DD-r2SCANH gives In3AlO6 (P-6m2) (+1.6% uniaxial strain along [11-20]) a calculated band gap of 3.57 eV.
HSE06+D3(BJ) predicts that orthorhombic Ta<sub>2</sub>NbTiS<sub>8</sub> (Pmm2, orthorhombic) (remark: doubtful: the cell isn't fully relaxed) has a calculated band gap of 0.00 eV.
r2SCAN+D4 gives monoclinic CsRbAl<sub>2</sub>S<sub>4</sub> (C2, monoclinic) a volume of 29.4 Å³ per atom.
HSE06 predicts that monoclinic Zr<sub>4</sub>Cu<sub>3</sub>PdAl<sub>4</sub> (P2/m, monoclinic) has a calculated band gap of 0.00 eV.
CHGNet 0.3.0 (machine-learned potential) predicts that orthorhombic ScSi (scandium monosilicide) (Cmcm, orthorhombic) (fixed YSi cell) has a lowest optical phonon at the zone centre (negative if imaginary) of 78.61 cm⁻¹.
rVV10 gives orthorhombic GeS (Pnma) a volume of 22.1 Å³ per atom. Experiment gives it a volume of 20.48 Å³/atom (diffraction).
PBEsol predicts that rhombohedral NaYPoTe (R-3m, rhombohedral) has a volume of 31.8 Å³ per atom.
HSE06 predicts that β-bismuth tetratitanate (uniaxial strain ε = -0.5% along [010]) has a calculated band gap of 3.58 eV. When unstrained Bi2Ti4O11 (monoclinic, C2/c) is measured, the optical gap is 3.24 eV (powder, UV-Vis diffuse reflectance).
HSE06 predicts that orthorhombic ScGa<sub>2</sub>AlN<sub>4</sub> (Cmmm, orthorhombic) (remark: doubtful) has a hole mass (harmonic mean over directions) of 0.620 m_e.
PBEsol predicts that orthorhombic MoGaB<sub>4</sub> (Immm, orthorhombic) has a lowest optical phonon at the zone centre (negative if imaginary) of 49.97 cm⁻¹, an electron-phonon coupling constant λ of 0.888 and an electrons' mean free path at 300 K of 3.373 nm.
PBEsol gives Sr2MnO2Cl2 (I4/mmm) (+0.8% uniaxial strain along [001]) a lowest optical phonon at the zone centre (negative if imaginary) of 84.99 cm⁻¹.
SevenNet-0 (machine-learned potential) gives orthorhombic Y<sub>2</sub>Ru<sub>2</sub>Ga (Immm, orthorhombic) a shear modulus (Hill average) of 22.92 GPa, a Young's modulus (Hill average) of 64.44 GPa, a Poisson's ratio (Hill average) of 0.406, a longitudinal speed of sound in a polycrystal of 4.459 km/s, a transverse speed of sound in a polycrystal of 1.774 km/s and an elastic Debye temperature of 218.6 K.
HSE06 gives tetragonal ZrCuIn<sub>5</sub> (P4/mmm, tetragonal) a calculated band gap of 0.00 eV.
r2SCAN+D4 gives rhombohedral Ba<sub>4</sub>As<sub>2</sub>HBr (R-3m, rhombohedral) (biaxially strained by +1.5% in the (0001) plane) a volume of 35.4 Å³ per atom.
B3PW91 gives CuIn2AsTe2 (I-4m2) a calculated smallest direct gap of 0.766 eV.
SG4 predicts that orthorhombic Rb<sub>3</sub>CuI<sub>2</sub> (Immm, orthorhombic) has a calculated band gap of 2.32 eV.